DFT results

crystal; symmetry; case; functional; remark; result; experiment
SnSiO4; P2; +1% uniaxial strain along [010]; mBJ; -; calculated minimum direct band gap 4.335 eV; -
Ti2MoCN2; P3m1; -; PET-OMAD-S (machine-learned potential); -; "isotropic shear modulus μ (Hill approximation) 141.1 GPa; E_VRH 360.2 GPa; elastic modulus C11 452.6 GPa; elastic modulus C12 153.2 GPa; elastic modulus C13 199.1 GPa; elastic modulus C33 409.8 GPa"; -
Gd3Al3B2Si; P63/mmc; -; PBE+U; -; formation energy per atom -0.36 eV atom⁻¹; -
WMoS4; P-6m2; +0.5% uniaxial strain along [0001]; HSE06@PBE; -; calculated energy gap 1.44 eV; unstrained WMoS4 (alloy, P63/mmc): band gap 1.4 eV (photoluminescence at ambient conditions)
BaSnS2; R-3m; -; PET-OMat-S (machine-learned potential); without LO-TO splitting; ω_max(Γ) 218 cm^-1; -
InGaAl2O6; R3; -; revPBE; -; effective mass of electrons 0.32 m_e; -
Al7As3Sb4; Cm; -; DFT (r2SCAN); -; volume per atom 26.5 Å^3/atom; -
Ba2RuSnO6; P4/mmm; -; LAK; -; net spin moment 0.22 μB per atom; -
RuCoSi4; P4/mmm; at 16 GPa; DFT-PBE; -; average DOS within approximately ±0.2 eV of the Fermi level 0.366 states/eV per atom; -
Hf2ZrTiN4; Pmm2; +1% biaxial strain in the (001) plane; DFT-PBE; -; "cell parameter a 3.216 Å; b-axis lattice constant 4.538 Å; lattice constant c 6.311 Å; volumetric mass density 9.953 g cm⁻³; ⟨dNN⟩ 2.233 Å; shortest N–X distance (X in the first shell) 2.194 Å"; -
rutile tin dioxide; P42/mnm; -; MACE-MPA-0 (machine-learned potential); -; volume per atom 12.5 Å^3/atom; volume 11.91 Å³/atom (diffraction)
Al2ScTaO7; Cmmm; -; DFT-PBE; -; softest optical mode frequency at q = 0 (negative if unstable) -286.9 cm^-1; -
BiSbSTe2; -; two-dimensional structure; DFT (LDA); doubtful; ionisation energy 6.17 eV; -
PbTiBr6; -; two-dimensional structure, +3.2% uniaxial strain along a shortest lattice vector, other dimensions held; GLLB-SC; -; calculated energy gap 2.52 eV; -
cobalt monoboride (CoB); Pnma; at 20 GPa; DFT (r2SCAN); -; "cell parameter a 5.002 Å; b-axis lattice constant 2.994 Å; lattice constant c 3.828 Å; volumetric mass density 8.080 g cm⁻³; ⟨dNN⟩ 1.924 Å; shortest B–X distance (X in the first shell) 1.814 Å"; "CoB (Pnma): a = 5.25, b = 3.042, c = 3.956 Å (powder X-ray diffraction, on the paper's own axes); CoB (Pnma) at ambient pressure: density 7.25 g/cm³ (single crystal, 291 K, specific gravity)"
Li2TiMoO6; R3; on the lattice of Li2SnMoO6; DFT (LDA); -; calculated energy gap 2.57 eV; -